{"compound": "CaPbTi2O6", "space_group": "P4mm, tetragonal", "method": "r2SCAN", "formation energy [eV/atom]": -3.0}
{"compound": "Cs6TlTe2", "space_group": "R-3m", "method": "PBE", "formation energy [eV/atom]": -0.7}
{"compound": "Cs2Mn2CrSe4", "space_group": "Ibam", "method": "r2SCAN", "formation energy [eV/atom]": -1.1}
{"compound": "NaP", "space_group": "P212121, orthorhombic", "method": "r2SCAN+rVV10", "formation energy [eV/atom]": -0.5}
{"compound": "Co3(PO4)2(OH)2", "space_group": "P-1", "method": "r2SCAN+U", "formation energy [eV/atom]": -1.8}
{"compound": "BaMnO2", "space_group": "I-42d", "method": "r2SCAN", "formation energy [eV/atom]": -2.3}
{"compound": "Fe2TeO5", "space_group": "P21, monoclinic", "method": "r2SCAN+rVV10", "formation energy [eV/atom]": -1.4}
{"compound": "BaPb2I6", "space_group": "R-3, rhombohedral", "method": "r2SCAN+rVV10", "formation energy [eV/atom]": -1.1}
{"compound": "CdNi(CN)2", "space_group": "Cm, monoclinic", "method": "r2SCAN+rVV10", "formation energy [eV/atom]": 0.4}
{"compound": "B1 TaC", "method": "PBE", "formation energy [eV/atom]": -0.6, "experiment": "formation enthalpy = -144.1 kJ/mol (compiled thermochemical value)"}
{"compound": "KScO2", "space_group": "I-42d", "method": "r2SCAN", "formation energy [eV/atom]": -2.9}
{"compound": "CsHoS2", "space_group": "R-3m, rhombohedral", "method": "r2SCAN", "formation energy [eV/atom]": -2.1}